{"formula": "Rb2K2AuBr2Cl", "sg": "#10", "case": "+1.2% (001) biaxial strain", "xc": "BEEF-vdW", "volume [Å³/atom]": 41.6}
{"formula": "KTlAu2I4", "sg": "#23", "xc": "hybrid DFT (HSE06)", "volume [Å³/atom]": 41.8}
{"formula": "CaV2O4", "sg": "#227", "xc": "DFT (r2SCAN)", "volume [Å³/atom]": 12.0, "observed": "CaV2O4 (Pnma): volume 10.54 Å³/atom (diffraction)"}
{"formula": "AlBiS", "sg": "#36", "case": "-3% (001) biaxial strain", "xc": "DFT (r2SCAN)", "volume [Å³/atom]": 26.3}